Formula  Symmetry  expt.  Functional  Cell volume per atom [Å³/atom]
Si53C  #216  -  HSE06  19.7
Ni3ThSi2  #12  -  r²SCAN  14.8
CdNa2Ge2Se6  #9  volume 27.11 Å³/atom (296 K, diffraction)  HSE06+D3  26.0
K2ZnGeO4  Pca21  -  HSE06  15.4
InMgSc3  #63  -  r²SCAN+rVV10  22.8
Sc24MnSe24S23  #1  -  r²SCAN  21.5
AgHg2GaTe4  I-42m  -  r²SCAN+rVV10  32.4
MoSc2O6  #136  -  r²SCAN+U  11.7